Computed values

In the lab, CsCNS (Pnma) shows a volume of 26.31 Å³/atom (diffraction). With PBEsol, we obtain for CsCNS (space group Pnma, No. 62) a volume of 26.4 Å³/atom.
Calculations on InBiSb₆Te₁₂ (space group Pm, No. 6) with rev-vdW-DF2 yield a volume of 32.8 Å³/atom.
In the lab, Pt (Fm-3m) shows a volume of 15.08 Å³/atom (diffraction). With SevenNet-0 (machine-learned potential), we obtain for platinum a volume of 15.8 Å³/atom.
With PBEsol, we obtain for YSeH (space group P6̄m2, No. 187) a volume of 15.9 Å³/atom.
Calculations on Zr₃NbMoWN₆ (space group Cm, No. 8) with optB88-vdW yield a volume of 11.6 Å³/atom.
With PBE, we obtain for GaAl₃PSb₂As (space group Pm, No. 6) a volume of 26.0 Å³/atom.
Measurements on C (Fd-3m) find a volume of 5.67 Å³/atom (293 K, diffraction). With SevenNet-0 (machine-learned potential), we obtain for C (space group Fd-3m) a volume of 5.7 Å³/atom.
With LAK, we obtain for Li₂La₂Si₂Ge (space group Cmc2₁, No. 36) a volume of 21.8 Å³/atom.